Simulation summary

We ran r2SCAN on Mg2Pb2SnS5 [R3m] (+1.2% uniaxial strain along [0001]) and found that its lowest q = 0 optical phonon frequency ν_opt (minus sign if imaginary) is 33.34 cm-1.
When VTiHfN₃ [P3m1] is calculated with WC, the atomic volume is 9.9 Å³/atom.
Measurements on Si0.5Ge0.5 (diamond-type random alloy, Fd-3m) find a highest zone-centre phonon of 490 cm⁻¹ (film, 300 K, Raman scattering). We ran GFN1-xTB (tight binding) on SiGe [Fmmm] (remark: without LO-TO splitting) and found that its highest Γ-point phonon frequency is 442 cm-1.
Measurements on unstrained CdSiAs2 (I-42d) find a band gap of 1.55 eV. When chalcopyrite cadmium silicon diarsenide (+3% shear deformation between [110] and [001]) is calculated with SCAN+rVV10, the calculated minimum direct band gap is 0.978 eV.